At the DFT (r2SCAN) level, MgZn₂SSe₂ [Imm2, orthorhombic] shows an enthalpy of formation of -1.09 eV per atom.

At the SevenNet-0 (machine-learned potential) level, LaSc3S4 [Pm-3m] shows an enthalpy of formation of -1.85 eV per atom.

According to DFT (r2SCAN), Zr₄InC₂S [P6̄m2, hexagonal] has a basal-plane ρ_e-ph at 300 K of 15.78 μΩ cm, a phonon-limited electrical resistivity ρ_c at 300 K of 45.99 μΩ cm, an electron-phonon mass enhancement parameter λ of 0.153 and a 300 K electron mean free path of 15.54 nm.

According to DFT (LDA), W2VS5Te [Cm] has a calculated energy gap of 0.00 eV.

At the GW (G0W0 from r²SCAN) level, NaAgO₂ [C2/c, monoclinic] shows a calculated energy gap of 3.13 eV.

According to DFT-PBEsol, ordered NbAs₀.₅P₀.₅ [Imm2, orthorhombic] has an enthalpy of formation of -0.93 eV per atom.

At the PET-OMat-S (machine-learned potential) level, LaYO₃ [P3m1, trigonal] (superlattice with a 1 + 1 repeat) shows an average lattice thermal conductivity at 300 K of 3.701 W/m-K, a κ_L perpendicular to c at 300 K of 3.658 W/m-K, a c-axis component of the lattice thermal conductivity tensor at 300 K of 3.787 W/m-K and an average lattice thermal conductivity of the isotopically pure crystal at 300 K of 3.701 W/m-K.

At the DFT (r2SCAN) level, Hf3AgGa2 [P4/mmm] shows a density of 11.79 g/cm^3, a mean distance to the closest neighbouring atom of 2.916 Å, a unit-cell edge length a of 3.009 Å, a c-axis lattice parameter of 12.18 Å and a Hf-site bond distance averaged over the first neighbor shell of 3.085 Å.

According to r²SCAN+D4, Cs₂TlCl₅ [I4mm, tetragonal] (remark: without LO-TO splitting) has an ω_max(Γ) of 284 cm⁻¹.

At the DFT-PBEsol level, RbAuH₂ [R3̄m, rhombohedral] shows a static dielectric constant of 5.4.

At the DFT (r2SCAN) level, Pb₅C₄Ge [I4̄m2, tetragonal] (ε_biax = +1% in the (001) plane, all other strains zero) shows an electronic DOS in a window of about ±0.2 eV centered on the Fermi energy of 0.137 states/eV per atom, an E(ε) − E(0) of 2.178 meV atom⁻¹ and a mean in-plane stress σ_∥ (positive = tensile) of 1.613 GPa.

According to DFT-PBEsol, Na2BeGeSe3S [P1] (-1.5% biaxial strain in the (001) plane) has a volume of 22.4 Å3/atom.

According to DFT-PBEsol, Hg₃Ga₃SbAs₂Te₃ [Cm, monoclinic] (remark: doubtful: it relaxed to a cell whose proportions differ from the given one's by over 8%) has a volume of 29.1 Å3/atom.

At the vdW-DF3-opt1 level, KPS₃ [Immm, orthorhombic] shows a volume of 24.4 Å3/atom.

According to DFT-PBEsol, Nb₂Mn [I4/mmm, tetragonal] has an elastic-constant Debye temperature T_D of 379.0 K.

According to DFT (r2SCAN), CaCo₂SiSb [I4mm, tetragonal] has a calculated energy gap of 0.00 eV.

According to mBJ, GaAl₄As₄Bi [I4̄m2, tetragonal] has an effective mass of electrons of 0.15 m₀.

At the DFT (r2SCAN) level, La2AgIn3 [P3m1] (at 4.5 GPa) shows a dilatation ΔV/V of -6.662 %.

According to DFT (r2SCAN), Heusler TiFe₂Ga has a volume of 12.1 Å3/atom. In experiments on TiFe2Ga (Fm-3m), the volume is 12.54 Å³/atom (diffraction).

According to WC, TaIr2Ga [I4/mmm] has a calculated energy gap of 0.00 eV.

At the DFT-PBEsol level, ordered Ga₀.₂₅Al₀.₇₅N [P4̄3m, cubic] (ε_biax = -0.75% in the (001) plane) shows a calculated direct band gap of 3.265 eV. In experiments on Ga0.25Al0.75N (alloy, wurtzite, P63mc), the band gap is 5.25 eV (film, 300 K, deep-UV photoluminescence).

At the hybrid DFT (HSE06) level, Ca₂Li₂HfSe₅ [C2/m, monoclinic] shows a mean nearest-neighbour (NN) distance of calcium for a coordination number of 7 of 3.059 Å.

According to RPA@r²SCAN, LiZrIrSi [F4̄3m, cubic] has an enthalpy of formation of -0.81 eV per atom.

At the mTASK level, SrSnHgO₂Br₂ [Cm, monoclinic] shows a calculated direct band gap of 3.472 eV.